Computed values

1. Ba2FeTaO6 (space group No. 225): MACE-MPA-0 (machine-learned potential) (remark: not the ground state; without LO-TO splitting) top zone-centre optical mode 737 1/cm
2. Ta5Hg (space group No. 123), with the lattice vectors of Zr5Hg: DFT-HSE06 (remark: without LO-TO splitting) top zone-centre optical mode 169 1/cm
3. C6N4 (space group No. 14), 1 GPa: r2SCAN+D3(BJ) (remark: without LO-TO splitting) top zone-centre optical mode 2338 1/cm
4. MgPb2SnSe4 (space group No. 12): PET-OMat-S (machine-learned potential) (remark: without LO-TO splitting) top zone-centre optical mode 184 1/cm
5. B7NSb6 (space group No. 146): PET-OMat-S+D3(BJ) (machine-learned potential) (remark: without LO-TO splitting) top zone-centre optical mode 756 1/cm
6. Bi2O2S (space group No. 164), (0001) in-plane biaxial strain of +2%: DFT-HSE06 (remark: without LO-TO splitting) top zone-centre optical mode 400 1/cm
7. RhAsTe (space group No. 29): DFT-r2SCAN (remark: without LO-TO splitting) top zone-centre optical mode 256 1/cm
8. TaSi (space group Cmcm): DFT-r2SCAN (remark: without LO-TO splitting) top zone-centre optical mode 469 1/cm
9. In3Ge (space group No. 139): PET-OMat-S (machine-learned potential) (remark: doubtful: it relaxed to a cell whose proportions differ from the given one's by over 8%; without LO-TO splitting) top zone-centre optical mode 108 1/cm
10. ZrIrAgIn (space group F-43m), on the lattice of ZrIrCuIn: MACE-MPA-0 (machine-learned potential) (remark: without LO-TO splitting) top zone-centre optical mode 197 1/cm
11. Sc3AlPb (space group No. 221): DFT (LDA) (remark: without LO-TO splitting) top zone-centre optical mode 456 1/cm
12. Li2PtH6 (space group No. 225), (001) in-plane biaxial strain of +3.6%: DFT-r2SCAN (remark: without LO-TO splitting) top zone-centre optical mode 2200 1/cm
13. ordered Sn0.5Si0.5O2 (space group No. 65): DFT-PBEsol (remark: without LO-TO splitting) top zone-centre optical mode 826 1/cm
14. BaBi2S4 (space group No. 63): DFT-PBEsol (remark: without LO-TO splitting) top zone-centre optical mode 293 1/cm
15. Hf2ZrTa3Cr6 (space group No. 65): DFT-PBEsol (remark: without LO-TO splitting) top zone-centre optical mode 242 1/cm
16. SrCaAuP (space group No. 216): DFT (LDA) (remark: without LO-TO splitting) top zone-centre optical mode 172 1/cm
17. Mg2Y3Lu (space group No. 123): DFT-r2SCAN (remark: without LO-TO splitting) top zone-centre optical mode 225 1/cm
18. L11 PtAg (space group No. 166): MACE-MPA-0 (machine-learned potential) (remark: without LO-TO splitting) top zone-centre optical mode 165 1/cm
19. Ti2ZrVGe2 (space group No. 115), (001) in-plane biaxial strain of -0.5%: HSEsol (remark: without LO-TO splitting) top zone-centre optical mode 355 1/cm
20. Cu2AgZn (space group No. 123), with the lattice vectors of Pd2AgZn: DFT (LDA) (remark: without LO-TO splitting) top zone-centre optical mode 202 1/cm
21. PtSe2 (space group No. 166), 2 GPa: HSE06+D3(BJ) (remark: without LO-TO splitting) top zone-centre optical mode 248 1/cm
22. Cu2STe (space group I-42d): PET-MAD-S 1.6 (machine-learned potential) (remark: without LO-TO splitting) top zone-centre optical mode 321 1/cm
23. stannite-type Cu2ZnSiTe4, (100) in-plane biaxial strain of +2.4%: BEEF-vdW (remark: without LO-TO splitting) top zone-centre optical mode 324 1/cm
24. Hf2Sn (space group No. 140): MACE-MPA-0 (machine-learned potential) (remark: without LO-TO splitting) top zone-centre optical mode 199 1/cm
25. Rb2TlPO4 (space group No. 44): DFT-PBEsol (remark: without LO-TO splitting) top zone-centre optical mode 991 1/cm
26. ordered In0.5Al0.5P0.5As0.5 (space group No. 25), uniaxially strained by -0.75% along [001]: DFT-HSE06 (remark: without LO-TO splitting) top zone-centre optical mode 416 1/cm
27. YNiHgSn2 (space group I-4m2): DFT-PBEsol (remark: without LO-TO splitting) top zone-centre optical mode 211 1/cm
28. cinnabar-type CdTe: DFT-HSE06 (remark: without LO-TO splitting) top zone-centre optical mode 161 1/cm; vs experiment: CdTe (F-43m): highest zone-centre phonon 141 cm⁻¹ (Raman scattering)
29. NiGa (space group No. 63), with the lattice vectors of NbGa: DFT-PBEsol (remark: without LO-TO splitting) top zone-centre optical mode 191 1/cm
30. SnSiS4 (space group I-4): DFT (LDA) (remark: without LO-TO splitting) top zone-centre optical mode 529 1/cm
31. YNi2Al (space group No. 194): MACE-MPA-0 (machine-learned potential) (remark: without LO-TO splitting) top zone-centre optical mode 340 1/cm
32. ordered Hf0.5Zr0.5O2 (space group No. 65): DFT-PBEsol (remark: without LO-TO splitting) top zone-centre optical mode 780 1/cm